| crystal | symmetry | measured | theory | volume per atom [Å^3/atom] |
|---|---|---|---|---|
| Bi2Se2Te | Cm | Bi2Se2Te (R-3m): volume = 29.43 Å³/atom (diffraction) | rev-vdW-DF2 | 31 |
| Ta$_5$VFeIr | #25 | - | PBEsol | 16 |
| Y$_4$N$_2$STe$_2$ | #12 | - | HSE06 | 24 |
| ZrTaN$_3$ | #62 | - | r2SCAN+rVV10+SOC | 11 |